With PET-MAD-S 1.6 (machine-learned potential), we obtain for CaSrBi [Imm2] a lowest optical phonon at the zone centre (negative if imaginary) of 46.92 cm⁻¹.
With optB88-vdW, we obtain for CrSBr (chromium sulfide bromide) [Pmmn] (NM calculation) a volume of 18.8 Å³/atom.
With PBEsol, we obtain for MnNiSbI [P3m1] a volume of 20.1 Å³/atom.
Calculations on CuPt-type InGaAs<sub>2</sub> with MACE-MPA-0 (machine-learned potential) yield a volume of 26.8 Å³/atom.
With PBE, we obtain for RbI [Pm-3m] (on the lattice of CsI) a calculated smallest direct gap of 3.354 eV. In experiments on unstrained RbI (Fm-3m), the band gap is 5.8 eV.
Calculations on TaNb<sub>3</sub>As<sub>2</sub>N<sub>2</sub> [Cm] with PBEsol yield a volume of 13.8 Å³/atom.
With PET-OMAD-S (machine-learned potential), we obtain for MgGeC<sub>2</sub>N<sub>4</sub> [C2/m] a lowest optical phonon at the zone centre (negative if imaginary) of -32.74 cm⁻¹.
Calculations on Ge<sub>3</sub>Si<sub>3</sub>N<sub>8</sub> [Pm] (uniaxial strain ε = +1.5% along [100]) with HSE06@PBE yield a calculated band gap of 4.78 eV.
Calculations on epsilon-InSe [P-6m2] (+2% biaxial strain in the (0001) plane, other dimensions held) with PBE+D3(BJ) yield an energy relative to the unstrained cell of 5.100 meV/atom and a mean in-plane stress, positive in tension of 1.594 GPa.
Calculations on HfW<sub>2</sub>TiO<sub>8</sub> [P2/m] with BLYP (remark: doubtful: it includes the strain energy of another functional's geometry) yield a formation energy of -2.64 eV/atom.
With vdW-DF-cx, we obtain for YHg [Pm-3m] a density of states within about 0.2 eV of the Fermi level of 1.178 states/eV per atom and a mean Fermi velocity of 3.081 10⁵ m/s.
With r²SCAN, we obtain for WSiC<sub>2</sub> [Cm] (uniaxial strain ε = +0.5% along [100]) an energy relative to the unstrained cell of 0.289 meV/atom and a uniaxial stress, positive in tension of 1.696 GPa.
With LDA, we obtain for GeSi<sub>2</sub> [P3m1] a volume of 20.2 Å³/atom.
Calculations on Li<sub>12</sub>Au<sub>4</sub>SO<sub>11</sub> [Amm2] (uniaxial strain ∥ [010]: +1.5%, transverse dimensions constant) with PET-MAD-S 1.6 (machine-learned potential) yield an energy relative to the unstrained cell of 1.042 meV/atom and a uniaxial stress, positive in tension of 1.966 GPa.
Calculations on PtMn3 [Pm-3m] with PBEsol (remark: not the ground state) yield a density of states within about 0.2 eV of the Fermi level of 1.249 states/eV per atom, a mean Fermi velocity of 3.516 10⁵ m/s, a spin polarisation near the Fermi level of 16.25 % and a largest spin moment on one atom of 0.649 μB. When it is measured, the ordered moment is 3 μB (cubic, for Mn, 77 K).
Calculations on ε-iron monosilicide (uniaxial strain ∥ [001]: -3%, transverse dimensions constant) with PBE yield a lowest optical phonon at the zone centre (negative if imaginary) of 211.1 cm⁻¹.
With PBE+D3(BJ), we obtain for ZrPtS<sub>2</sub>Se<sub>2</sub> [C2/m] (under biaxial strain of -1% in the (100) plane) a longest distance from Se to its first shell of neighbours of 2.679 Å and a strain normal to the (100) plane of 0.904 %.
Calculations on cuprite (cuprous oxide) (under +4.5% shear between [001] and [110]) with PBE yield a mean distance to the nearest neighbour of 1.865 Å, a shortest distance from O to its first shell of neighbours of 1.863 Å and a longest distance from O to its first shell of neighbours of 1.870 Å.
With LDA, we obtain for a sheet of Mo<sub>2</sub>S<sub>3</sub>Se (under an in-plane biaxial strain of +0.5%) a calculated smallest direct gap of 1.659 eV.
With SCAN, we obtain for anatase-type tin dioxide a calculated smallest direct gap of 2.195 eV. Experimentally, SnO2 (P42/mnm) has a band gap of 3.5 eV (n-type electrode).
With LDA, we obtain for BaTiO<sub>3</sub> (barium titanate) [I4/m] (under biaxial strain of -1% in the (001) plane) a calculated band gap of 2.49 eV. When unstrained BaTiO3 (tetragonal, P4mm) is measured, the band gap is 3.2 eV (approximate).
With PBE, we obtain for Pb<sub>3</sub>SnO [Pm-3m] (with the lattice vectors of Ca<sub>3</sub>SnO) (remark: doubtful) a density of states within about 0.2 eV of the Fermi level of 0.299 states/eV per atom.
Calculations on Sr<sub>5</sub>Ge<sub>3</sub>H [I4/mcm] with PBE+D3(BJ) (remark: doubtful) yield a density of states within about 0.4 eV of the Fermi level of 0.471 states/eV per atom.
With PBE, we obtain for Nb4BPTe2 [P-3m1] (+0.75% biaxial strain in the (0001) plane) a calculated band gap of 0.00 eV.
Calculations on W<sub>2</sub>MoN<sub>3</sub> [R3] (under biaxial strain of -0.8% in the (0001) plane) with PBEsol yield a lattice constant a of 4.982 Å, a lattice constant c of 19.14 Å, a density of 12.24 g/cm³, a mean distance to the nearest neighbour of 1.984 Å, a shortest distance from W to its first shell of neighbours of 1.978 Å and a longest distance from W to its first shell of neighbours of 2.064 Å.
With optB86b-vdW, we obtain for WMoN2 [Pmc21] a volume of 10.1 Å³/atom.
Calculations on Sr<sub>3</sub>Zr<sub>2</sub>SnO<sub>9</sub> [P4/mmm] with PBEsol yield a density of 5.639 g/cm³, a mean distance to the nearest neighbour of 2.215 Å, a lattice constant a of 4.120 Å, a lattice constant c of 12.28 Å and a mean distance from the Zr site to its 6 nearest neighbours of 2.061 Å.
Calculations on a sheet of Zn2PBr with HSE06@PBE yield a calculated band gap of 1.25 eV.
With PBE+D3, we obtain for NaLiAu<sub>2</sub>Ge<sub>2</sub> [Imm2] a density of states within about 0.2 eV of the Fermi level of 0.267 states/eV per atom.
With GW (G₀W₀@PBE), we obtain for O3-sodium cobalt oxide a calculated smallest direct gap of 1.936 eV.
With SCAN, we obtain for AlBNAs [R3m] a calculated smallest direct gap of 1.014 eV.
Calculations on CeAgCuGe<sub>2</sub> [I-4m2] with PET-OMat-S (machine-learned potential) yield a volume of 19.2 Å³/atom.